Q: What does GGA-PBE give for MnFePtNi in Pmmm (-1.5% uniaxial strain along [100])?
A: The volume per atom is 13.1 Å^3/atom.

Task: estimate the MACE-MPA-0 (machine-learned potential) result for LaAgOSe in P3m1 (remark: doubtful; without LO-TO splitting).
Answer: ω_max(Γ) 238 cm^-1

Task: estimate the LDA result for BST50 (BaSrTi2O6) in P4/mmm (-1.5% biaxial strain in the (001) plane).
Answer: CBM effective mass 0.53 m0

Q: What does r²SCAN give for a sheet of VSSe (on the lattice of MoSSe)?
A: The magnetization M is 0.33 Bohr magnetons per atom.

Q: What does PBE+D3(BJ) give for ordered CdSe0.5Te0.5 in R3m (+3% biaxial strain in the (0001) plane, other dimensions held)?
A: The calculated band-gap energy is 0.21 eV.

Q: What does GGA-PBE give for VTaC2 in R-3m (+0.5% biaxial strain in the (0001) plane)?
A: The near-Fermi-level density of states (DOS, window half-width ≈ 0.2 eV) is 0.428 states/eV per atom, the average v_F is 4.751 10⁵ m/s, the E_strained − E_unstrained is 0.983 meV per atom and the mean in-plane normal stress in the tension-positive convention is 3.190 GPa.

Task: estimate the r²SCAN result for ZrMo5N6 in C2/m (+1.6% biaxial strain in the (001) plane).
Answer: largest N–ligand distance in the first coordination shell 2.297 Å and relative change in the (001) interplanar spacing -0.889 %

Q: What does SCAN give for an isolated sheet of CdSnI4 (on the lattice of PbSnI4)?
A: The electron affinity χ is 4.01 eV.

Q: What does rev-vdW-DF2 give for CuGe2TiO5 in P3m1?
A: The volume per atom is 13.9 Å^3/atom.

Task: estimate the r2SCAN+D3(BJ)-ATM result for CuF2 in P42/mnm (+2.4% biaxial strain in the (001) plane).
Answer: magnetization M 0.33 Bohr magnetons per atom

Q: What does GGA-PBE give for BaCd in Pm-3m?
A: The near-Fermi-level density of states (DOS, window half-width ≈ 0.2 eV) is 0.749 states/eV per atom, the average v_F is 5.984 10⁵ m/s, the isotropically averaged Drude plasma energy is 4.441 eV and the ρ × λ (directional average) is 16.26 10⁻¹⁶ Ω m².

Task: estimate the GGA-PBE result for HfMo2N3 in P-6m2.
Answer: near-Fermi-level density of states (DOS, window half-width ≈ 0.4 eV) 0.417 states/eV per atom and total-energy difference E − E(ordered P-3m1) 13.49 meV per atom

Task: estimate the PBE+U result for CuAlW2O8 in P2 (remark: doubtful).
Answer: CBM effective mass 2.47 m0

Task: estimate the r²SCAN result for cubic perovskite YRh3B (+4.5% biaxial strain in the (110) plane, other dimensions held).
Answer: near-Fermi-level density of states (DOS, window half-width ≈ 0.2 eV) 0.750 states/eV per atom, E_strained − E_unstrained 72.74 meV per atom and mean in-plane normal stress in the tension-positive convention 15.91 GPa

Q: What does GGA-PBE give for GaAlNAs in P3m1 (+2% biaxial strain in the (0001) plane)?
A: The a-axis length is 3.681 Å, the lattice parameter c is 17.81 Å, the mass density is 4.424 g/cc, the ⟨d_NN⟩ is 2.112 Å, the minimum first-shell distance around As is 2.368 Å and the largest As–ligand distance in the first coordination shell is 2.516 Å.

Q: What does EAM (force field) give for CoAl2 in P-3m1 (at 4 GPa)?
A: The lowest ω_opt(Γ) (< 0 if imaginary) is 186.6 cm^-1.

Task: estimate the GGA-PBE result for NbS2Cl2 in C2/m (-2.4% uniaxial strain along [001]).
Answer: calculated direct band gap 1.357 eV

Task: estimate the GGA-PBE result for TiO2 in Fd-3m (remark: without LO-TO splitting).
Answer: ω_max(Γ) 969 cm^-1
In the lab, TiO2 (rutile, P42/mnm) shows a highest zone-centre phonon of 826 cm⁻¹ (single crystal, B2g mode).

Q: What does PW91 give for Si in P63/mmc?
A: The near-Fermi-level density of states (DOS, window half-width ≈ 0.2 eV) is 0.430 states/eV per atom.

Task: estimate the LDA result for cubic SbNa3 in Fm-3m.
Answer: CBM effective mass 0.04 m0

Task: estimate the PET-OMat-S (machine-learned potential) result for SnSi2Ge3 in P3m1.
Answer: elastic constant C44 35.00 GPa, Poisson's ratio from the Hill-averaged bulk and shear moduli 0.231, Vickers hardness H_V from an empirical formula 5.867 GPa, longitudinal wave speed c_L in a polycrystal 4.995 km s⁻¹, polycrystalline transverse sound velocity 2.956 km s⁻¹ and elastic Debye temperature θ_D 335.9 K

Q: What does PET-MAD-S 1.6 (machine-learned potential) give for ordered Ge0.625Si0.375 in P3m1 (+2.4% uniaxial strain along [1-100])?
A: The E_strained − E_unstrained is 4.492 meV per atom and the uniaxial stress (tension positive) is 2.782 GPa.

Q: What does mBJ give for MgZn2S3 in Imm2?
A: The hole conductivity effective mass (directional harmonic mean) is 0.653 m0.

Q: What does optB88-vdW give for Sr2ZrRuO6 in I4/m?
A: The near-Fermi-level density of states (DOS, window half-width ≈ 0.2 eV) is 0.277 states/eV per atom, the spin polarisation near the Fermi level is -94.51 % and the maximum local spin moment is 1.351 μB.

Q: What does LDA give for hexagonal-diamond Ge in P63/mmc (+0.5% uniaxial strain along [11-20])?
A: The volume per atom is 21.9 Å^3/atom.
Experimentally, unstrained Ge (Fd-3m) has a volume of 22.64 Å³/atom (298 K, diffraction).

Task: estimate the MACE-MPA-0 (machine-learned potential) result for TiNbNi2Si4 in P2/m (remark: without LO-TO splitting).
Answer: ω_max(Γ) 385 cm^-1

Q: What does rev-vdW-DF2 give for TiMoSTe3 in P3m1 (-1.5% uniaxial strain along [0001])?
A: The average Poisson strain is 0.150 %.

Q: What does GGA-PBE give for TiCd in P4/nmm?
A: The volume per atom is 19.1 Å^3/atom.
As measured, it has a volume of 18.88 Å³/atom (diffraction).

Q: What does r²SCAN give for MnTiO3 in R3c (-1.5% biaxial strain in the (0001) plane)?
A: The maximum local spin moment is 4.317 μB.
In the lab, unstrained MnTiO3 (R3c) shows an ordered moment of 3.9 μB (for Mn, 2 K, neutron diffraction).

Task: estimate the GGA-PBEsol result for nitratine (sodium nitrate) in R-3c (+1% uniaxial strain along [11-20]).
Answer: volume per atom 12.4 Å^3/atom
As measured, unstrained NaNO3 (R-3c) has a volume of 12.48 Å³/atom (293 K, diffraction).

Q: What does Stillinger-Weber (force field) give for Cd5HgS6 in P3m1 (remark: without LO-TO splitting)?
A: The ω_max(Γ) is 381 cm^-1.

Task: estimate the MACE-MPA-0 (machine-learned potential) result for ordered Hg0.5Zn0.5Te in R3m (+2.4% biaxial strain in the (11-20) plane) (remark: without LO-TO splitting).
Answer: ω_max(Γ) 144 cm^-1